DFT results

compound; symmetry; case; measured; functional; remark; result
A15 V3Pt; Pm-3n; under biaxial strain of +2% in the (001) plane, other dimensions fixed; -; PBEsol; -; "electronic DOS in a window of about ±0.2 eV centered on the Fermi energy 1.491 states/eV per atom; E(ε) − E(0) 17.91 meV per atom; ⟨σ∥⟩ (tension positive) 10.34 GPa"
TiW2AlC2; P63/mmc; -; -; PET-OMat-S (machine-learned potential); -; E_f -0.41 eV/atom
AgCuZnSiS4; I-4; -; -; PBEsol; -; V/N 18.8 A^3/atom
LaRuOsSi2; I-4m2; -; -; TPSS; -; electronic DOS in a window of about ±0.2 eV centered on the Fermi energy 0.447 states/eV per atom
Sr3Sc3Ge2NbO14; P321; -; -; PBEsol; -; E_f -2.94 eV/atom
Lu3Si7; Cmmm; -; -; MACE-MPA-0 (machine-learned potential); -; lowest optical phonon frequency at Γ (imaginary shown as negative) -99.21 cm-1
LiVSe2; R3m; (0001) in-plane biaxial strain of -0.75%; -; PBEsol; -; calculated direct band gap 0.848 eV
CaAuGa; Pnma; -; volume 21.31 Å³/atom (diffraction); MACE-MPA-0 (machine-learned potential); -; V/N 21.9 A^3/atom
CrZr2NbN4; I-4m2; in the ferromagnetic phase; -; HSE06; -; calculated E_gap 0.00 eV
FrNa2Ag3Sb2; R-3m; -; -; PBEsol; -; bulk modulus B0 14 GPa
Ta4VW; C2/m; strained +1.5% in shear between [010] and [001]; -; r2SCAN; -; calculated E_gap 0.00 eV
Ni8Mg; I4/mmm; -; -; PBEsol; -; calculated E_gap 0.00 eV
Na2MnSnS4; I-4; -; -; HSE06; -; magnetization M 0.00 μB/atom
Co4Ag; R-3m; -; -; PBEsol; -; magnetization M 1.33 μB/atom
L10 AuCu; -; -; volume 14.39 Å³/atom (diffraction); PBEsol; -; V/N 14.2 A^3/atom
BaSrAl4O8; P1; -; -; PBEsol; -; calculated E_gap 4.17 eV
C4H4As8; P21/c; at 4 GPa; -; PBEsol; doubtful: it relaxed to a cell whose proportions differ from the given one's by over 8%; calculated E_gap 0.00 eV
AgCuIn2Te4; I-4; -; -; r2SCAN; -; E_f -0.37 eV/atom
TaCo3B2; P6/mmm; -; -; PET-OMat-S (machine-learned potential); -; "Voigt–Reuss–Hill shear modulus 161.7 GPa; Young's modulus (Voigt–Reuss–Hill average) 405.6 GPa; C11 452.4 GPa; C12 135.2 GPa; C13 210.9 GPa; C33 463.3 GPa"
Pd7AuIn4; P-6m2; -; -; SCAN; -; V/N 16.7 A^3/atom
W2Ta3Ni; P4/mmm; -; -; r²SCAN-L; -; electronic DOS in a window of about ±0.2 eV centered on the Fermi energy 0.942 states/eV per atom
HgClI; P21/m; on the lattice of CdClI; -; rev-vdW-DF2; -; "average nearest-neighbor distance ⟨dNN⟩ 2.709 angstrom; average distance from the Hg site to its 6 nearest neighbors 2.882 angstrom"
Na2InAlS4; I-4; -; -; PBEsol; -; "calculated density 2.724 g/cm^3; average nearest-neighbor distance ⟨dNN⟩ 2.410 angstrom; lattice constant a 6.397 angstrom; unit-cell parameter c 9.416 angstrom; average distance from the S site to its 4 nearest neighbors 2.564 angstrom"
cubic perovskite PbMoO3; Pm-3m; -; -; WC; doubtful: it includes the strain energy of another functional's geometry; E_f -1.62 eV/atom
Ba2BiH; P4/nmm; -; -; vdW-DF3-opt2; -; calculated direct band gap 0.579 eV
PbZrSe3; Pnma; -; -; HSE03; -; calculated E_gap 1.40 eV
Mg7Ga; P-6m2; -; -; r2SCAN; -; "calculated density 2.339 g/cm^3; average nearest-neighbor distance ⟨dNN⟩ 3.074 angstrom; lattice constant a 6.280 angstrom; unit-cell parameter c 4.986 angstrom; average distance from the Ga site to its 12 nearest neighbors 3.104 angstrom"
CeCu2Si2; I4/mmm; -; -; r2SCAN; -; electronic DOS in a window of about ±0.2 eV centered on the Fermi energy 1.048 states/eV per atom
ZrRu6Si5; Cmmm; -; -; PBEsol; -; "electronic DOS in a window of about ±0.4 eV centered on the Fermi energy 0.286 states/eV per atom; Voigt–Reuss–Hill shear modulus 104.5 GPa; Young's modulus (Voigt–Reuss–Hill average) 276.6 GPa; νH 0.323; longitudinal acoustic velocity (polycrystalline average) 6.705 km/s; polycrystalline shear wave velocity 3.429 km/s"
Fe3Co4Pt3; P3m1; -; -; MACE-MPA-0 (machine-learned potential); -; E_f 0.03 eV/atom
NiS2; P63mc; -3.6% axial strain along [11-20] at fixed cross-section; unstrained NiS2 (vaesite, Pa-3): band gap 0.27 eV (300 K, approximate value); PBEsol+DMFT; -; calculated E_gap 0.00 eV
Nb2Ir2GaBi; I-42d; -; -; r2SCAN; -; bulk modulus B0 176 GPa